Computed values

| Crystal | Symmetry | System | Method | Result | lab value |
|---|---|---|---|---|---|
| ScGe | #62 | - | LDA | density of states N(E) averaged over approximately EF ± 0.2 eV 0.489 states/eV per atom | - |
| HfAl5 | Cmmm | -1% uniaxial strain along [001] | r²SCAN | density of states N(E) averaged over approximately EF ± 0.2 eV 0.508 states/eV per atom; strain energy per atom 0.346 meV per atom; axial stress under uniaxial loading (tensile positive) -1.025 GPa | - |
| Mn2RhIn | #216 | using the Mn2CoIn cell parameters | r²SCAN | density of states N(E) averaged over approximately EF ± 0.2 eV 0.243 states/eV per atom; Fermi velocity averaged over the Fermi surface 7.291 10⁵ m/s; spin polarization near the Fermi level 60.66 %; maximum local spin moment 3.964 Bohr magnetons | - |
| W2TiC2Si | #38 | - | HSE06 | density of states N(E) averaged over approximately EF ± 0.2 eV 0.422 states/eV per atom | - |
| Heusler TiCo2Al | #225 | uniaxially strained by +2% along [110], zero transverse strain | LDA | density of states N(E) averaged over approximately EF ± 0.2 eV 0.730 states/eV per atom; Fermi velocity averaged over the Fermi surface 2.527 10⁵ m/s; spin polarization near the Fermi level 25.88 %; maximum local spin moment 0.429 Bohr magnetons | unstrained TiCo2Al (Fm-3m): ordered moment = 0.35 μB (for Co) |
| Ru2PtAl3 | #65 | P = 3 GPa | HSE03 | density of states N(E) averaged over approximately EF ± 0.2 eV 0.161 states/eV per atom | - |
| CaAuLi | Imm2 | - | LDA | density of states N(E) averaged over approximately EF ± 0.2 eV 0.475 states/eV per atom | - |
| SrMg4 | #87 | - | PBEsol | density of states N(E) averaged over approximately EF ± 0.2 eV 0.496 states/eV per atom; Drude plasma energy ħω_p averaged over directions 4.797 eV; in-plane Drude plasma frequency 4.947 eV; free-carrier plasma energy in the c direction 4.481 eV; ρ0λ averaged over transport directions 15.95 10⁻¹⁶ Ω m²; in-plane ρ0 × λ (⊥ c) 15.19 10⁻¹⁶ Ω m² | - |
| La3SnO | #221 | -0.8% isotropic strain within the (001) plane | LDA | density of states N(E) averaged over approximately EF ± 0.2 eV 0.887 states/eV per atom; strain energy per atom 1.627 meV per atom; average in-plane stress (tensile positive) -1.316 GPa | - |
| Ti3MoGe2 | #164 | - | PBEsol | density of states N(E) averaged over approximately EF ± 0.2 eV 0.735 states/eV per atom; Hill-averaged shear modulus GH 44.10 GPa; Hill-averaged Young's modulus 121.6 GPa; elastic constant C11 234.3 GPa; elastic constant C12 176.4 GPa; elastic constant C13 86.51 GPa | - |
| TiMo2 | #129 | - | HSE06 | density of states N(E) averaged over approximately EF ± 0.2 eV 0.742 states/eV per atom | - |
| Re3Ga | Fm-3m | - | PBEsol | density of states N(E) averaged over approximately EF ± 0.2 eV 0.886 states/eV per atom; Hill-averaged shear modulus GH 74.20 GPa; Hill-averaged Young's modulus 206.8 GPa; elastic constant C11 371.3 GPa; elastic constant C12 299.0 GPa; elastic constant C44 119.6 GPa | - |